[an optimally tuned hybrid with spin-orbit coupling] tetragonal AgZn2BO4 in I-42m, no. 121: computed band gap = 2.78 eV
[r2SCAN+rVV10] ZnSnSbAs in Cc: computed band gap = 0.18 eV
[DFT-HSE06] PrScO3 in Pnma (remark: 4f levels left out): computed band gap = 6.10 eV; vs measured: band gap 4.74 eV
[DFT-HSE06] trigonal Ga3AlN4 in P3m1, no. 156: computed band gap = 3.64 eV; vs measured: Al0.25Ga0.75N (alloy, amorphous): optical gap 4.1 eV (film, from transmission cutoff near 300 nm, UV-visible transmission)
[DFT-HSE06] Li2SrSnO4 in I-42m: computed band gap = 4.53 eV
[DFT-HSE06] monoclinic Ca3Nd2Ge4 in P21/c, no. 14 (remark: 4f levels left out): computed band gap = 0.34 eV
[DFT-r2SCAN] cubic Sc2InS4 in Fd-3m, no. 227: computed band gap = 0.00 eV
[DD-RSH-CAM with spin-orbit coupling] tetragonal HgBeS2 in I-42d, no. 122: computed band gap = 2.87 eV
[DFT-HSE06] orthorhombic Ho3GaS6 in Cmc21, no. 36 (remark: 4f levels left out): computed band gap = 3.06 eV; vs measured: band gap 3.03 eV (powder, optical absorption edge)
[DFT-r2SCAN] orthorhombic YRuB2 in Pnma, no. 62: computed band gap = 0.00 eV; vs measured: band gap 0 eV (LuRuB2 type, a metal, no gap)
[DFT-r2SCAN] orthorhombic BaNiAl4 in Cmcm, no. 63: computed band gap = 0.00 eV
[r2SCAN+rVV10] orthorhombic Y4InTe3 in Cmmm, no. 65: computed band gap = 0.00 eV
[r2SCAN+rVV10] cubic YZr2Sn in Fm-3m, no. 225: computed band gap = 0.00 eV
[DD-r2SCANH with spin-orbit coupling] BaCdAsH in P4/nmm: computed band gap = 1.59 eV
[DFT-r2SCAN] orthorhombic Nd2CoC in Immm, no. 71 (remark: 4f levels left out): computed band gap = 0.00 eV
[DD-RSH-CAM with spin-orbit coupling] Mg2HfO4 in C2/m: computed band gap = 7.42 eV